Computed values

hexagonal MgN<sub>2</sub>Si (P-6m2, No. 187) by LDA → volume 12.6 Å³/atom
orthorhombic HgMg<sub>2</sub>SSe<sub>2</sub> (Cmc2<sub>1</sub>, No. 36) by r2SCAN → volume 26.0 Å³/atom
B2 AlRu (Pm-3m, No. 221), +2% uniaxial deformation along [111] by PBEsol → volume 13.4 Å³/atom; vs observed: unstrained AlRu (Pm-3m): volume = 13.39 Å³/atom (diffraction)
AlB2N3 (Cm), at 2 GPa by rev-vdW-DF2 → volume 9.0 Å³/atom
hexagonal MoN<sub>2</sub>Ti (P-6, No. 174), under biaxial strain of +3% in the (0001) plane by PBEsol → volume 10.7 Å³/atom
orthorhombic Al<sub>3</sub>As<sub>2</sub>P (Imm2, No. 44) by GFN1-xTB (tight binding) → volume 21.5 Å³/atom
trigonal ClMg<sub>2</sub>Sb (P3m1, No. 156) by PBEsol → volume 26.9 Å³/atom
rhombohedral CdO<sub>6</sub>Sn<sub>2</sub>Zn (R3, No. 146), under biaxial strain of +1.5% in the (10-10) plane by SevenNet-l3i5 (machine-learned potential) → volume 12.9 Å³/atom
orthorhombic ordered Zr<sub>0.5</sub>Ti<sub>4.5</sub>Ge<sub>3</sub> (Amm2, No. 38), P = 3 GPa by PBE → volume 16.4 Å³/atom
rutile TiO2 (P42/mnm), +1% uniaxial strain along [001] by rSCAN → volume 10.4 Å³/atom; vs observed: unstrained TiO2 (P42/mnm): volume = 10.40 Å³/atom (diffraction)
hexagonal AlInN<sub>2</sub>Ti<sub>4</sub> (P-6m2, No. 187) by MACE-MPA-0 (machine-learned potential) → volume 13.9 Å³/atom
half-Heusler CoSbTi by revPBE → volume 17.4 Å³/atom